Simulation summary

Q: What does EAM (force field) give for L10 FeNi (P4/mmm, no. 123) (remark: without LO-TO splitting)?
A: The highest optical phonon frequency at Γ is 512 cm-1.

Q: What does MACE-MPA-0 (machine-learned potential) give for Pb2SbVO6 (Pmm2) (remark: without LO-TO splitting)?
A: The highest optical phonon frequency at Γ is 819 cm-1.

Task: estimate the MACE-MPA-0 (machine-learned potential) result for Co2GePd2Si5 (P4mm, no. 99) (remark: doubtful: it relaxed to a cell whose proportions differ from the given one's by over 8%; without LO-TO splitting).
Answer: highest optical phonon frequency at Γ 326 cm-1

Q: What does PBEsol give for a 2D slab of hafnium oxide (remark: without LO-TO splitting)?
A: The highest optical phonon frequency at Γ is 553 cm-1.

Task: estimate the PBE result for SnCs4S4 (P-43m, no. 215) (remark: without LO-TO splitting).
Answer: highest optical phonon frequency at Γ 308 cm-1

Task: estimate the SevenNet-0 (machine-learned potential) result for MnFeB2 (Amm2, no. 38) (remark: without LO-TO splitting).
Answer: highest optical phonon frequency at Γ 644 cm-1

Q: What does PBEsol give for SnHgSTe (P4/mmm, no. 123) (remark: without LO-TO splitting)?
A: The highest optical phonon frequency at Γ is 135 cm-1.

Task: estimate the LDA result for galena (lead sulfide) (Fm-3m, no. 225) (pressure: 6 GPa) (remark: without LO-TO splitting).
Answer: highest optical phonon frequency at Γ 111 cm-1
Measurements on PbS (Fm-3m) at ambient pressure find a highest zone-centre phonon of 65.04 cm⁻¹ (300 K, zone-centre TO phonon).

Q: What does PET-OMAD-S (machine-learned potential) give for GaInSb2N4 (R3m, no. 160) (remark: without LO-TO splitting)?
A: The highest optical phonon frequency at Γ is 600 cm-1.

Task: estimate the PBE result for ZnGeN2 (R3m) (+2.25% shear strain between [11-20] and [1-100]) (remark: without LO-TO splitting).
Answer: highest optical phonon frequency at Γ 742 cm-1
As measured, unstrained ZnGeN2 (Pna21) has a highest zone-centre phonon of 785.9 cm⁻¹ (single crystal, polarized micro-Raman).

Q: What does PBEsol give for thallium gallium telluride (I4/mcm, no. 140) (uniaxial strain ∥ [001]: -3%) (remark: without LO-TO splitting)?
A: The highest optical phonon frequency at Γ is 225 cm-1.

Task: estimate the PET-MAD-S 1.6+D3(BJ) (machine-learned potential) result for TiSn3S4Se4 (P3m1, no. 156) (remark: without LO-TO splitting).
Answer: highest optical phonon frequency at Γ 343 cm-1

Q: What does MACE-MPA-0 (machine-learned potential) give for a sheet of CoCl2 (+3.6% biaxial strain in its plane) (remark: without LO-TO splitting)?
A: The highest optical phonon frequency at Γ is 219 cm-1.

Q: What does PET-MAD-S 1.6 (machine-learned potential) give for AlGaTlSb3 (P3m1, no. 156) (remark: without LO-TO splitting)?
A: The highest optical phonon frequency at Γ is 315 cm-1.

Task: estimate the PBEsol result for Ta2Nb (P-3m1, no. 164) (remark: without LO-TO splitting).
Answer: highest optical phonon frequency at Γ 171 cm-1

Task: estimate the GFN1-xTB (tight binding) result for rhombohedral graphite (C) (R-3m) (+2% biaxial strain in the (0001) plane) (remark: without LO-TO splitting).
Answer: highest optical phonon frequency at Γ 1376 cm-1
Measurements on unstrained C (diamond, Fd-3m) find a highest zone-centre phonon of 1332 cm⁻¹ (single crystal, T2g, Raman).

Task: estimate the Tersoff (force field) result for GeSi3 (Imm2, no. 44) ((010) in-plane biaxial strain of +1.5%) (remark: without LO-TO splitting).
Answer: highest optical phonon frequency at Γ 514 cm-1
As measured, Si0.75Ge0.25 (diamond-type random alloy, Fd-3m) has a highest zone-centre phonon of 502 cm⁻¹ (film, 300 K, Raman scattering).

Q: What does PW91 give for AuInP2 (P-4m2, no. 115) (remark: without LO-TO splitting)?
A: The highest optical phonon frequency at Γ is 334 cm-1.

Q: What does PBEsol give for cubic CaTiO3 (Pm-3m) (remark: without LO-TO splitting)?
A: The highest optical phonon frequency at Γ is 589 cm-1.

Q: What does PBEsol give for MgNaAs (P4/nmm, no. 129) ((001) in-plane biaxial strain of -2.25%) (remark: without LO-TO splitting)?
A: The highest optical phonon frequency at Γ is 319 cm-1.

Q: What does MACE-MPA-0 (machine-learned potential) give for Fe2CoNi (I4/mmm) (remark: without LO-TO splitting)?
A: The highest optical phonon frequency at Γ is 223 cm-1.

Task: estimate the PBE result for SrO2 (I4/mmm) (remark: without LO-TO splitting).
Answer: highest optical phonon frequency at Γ 891 cm-1
Measurements on SrO2 (I4/mmm) find a highest zone-centre phonon of 865 cm⁻¹ (powder, Raman).

Q: What does rigid-ion Morse (force field) give for rutile SnO2 (P42/mnm) (remark: without LO-TO splitting)?
A: The highest optical phonon frequency at Γ is 857 cm-1.
In the lab, SnO2 (P42/mnm) shows a highest zone-centre phonon of 779.2 cm⁻¹ (rutile, powder, Raman).

Q: What does PET-MAD-S 1.6 (machine-learned potential) give for HfWSe5 (I4mm) (remark: without LO-TO splitting)?
A: The highest optical phonon frequency at Γ is 313 cm-1.

Q: What does SevenNet-0+D3(BJ) (machine-learned potential) give for BaSbCl (Cc, no. 9) (uniaxial strain ∥ [010]: +1.5%) (remark: doubtful: it relaxed to a cell whose proportions differ from the given one's by over 8%; without LO-TO splitting)?
A: The highest optical phonon frequency at Γ is 177 cm-1.

Task: estimate the r2SCAN result for L21 Zn2AgAu ((001) in-plane biaxial strain of +2.4%) (remark: without LO-TO splitting).
Answer: highest optical phonon frequency at Γ 149 cm-1

Q: What does PBE+D3(BJ) give for selenium disulfide (C2, no. 5) ((010) in-plane biaxial strain of -2%) (remark: without LO-TO splitting)?
A: The highest optical phonon frequency at Γ is 439 cm-1.

Task: estimate the PBEsol result for WZ indium phosphide (uniaxial strain ∥ [0001]: +4.5%) (remark: without LO-TO splitting).
Answer: highest optical phonon frequency at Γ 307 cm-1
When unstrained InP (zinc blende, F-43m) is measured, the highest zone-centre phonon is 305 cm⁻¹ (single crystal, 300 K, Raman scattering).

Task: estimate the r2SCAN result for HgY (Pm-3m, no. 221) ((001) in-plane biaxial strain of +1%) (remark: without LO-TO splitting).
Answer: highest optical phonon frequency at Γ 96 cm-1

Q: What does PBE give for Al2NP (P3m1) (-0.75% biaxial strain in the (10-10) plane) (remark: without LO-TO splitting)?
A: The highest optical phonon frequency at Γ is 640 cm-1.

Q: What does PET-OMat-S (machine-learned potential) give for NbV3C4 (Pm-3m) (remark: without LO-TO splitting)?
A: The highest optical phonon frequency at Γ is 719 cm-1.

Q: What does MACE-MPA-0 (machine-learned potential) give for NiLa2SiS6 (P4/mmm, no. 123) (remark: without LO-TO splitting)?
A: The highest optical phonon frequency at Γ is 327 cm-1.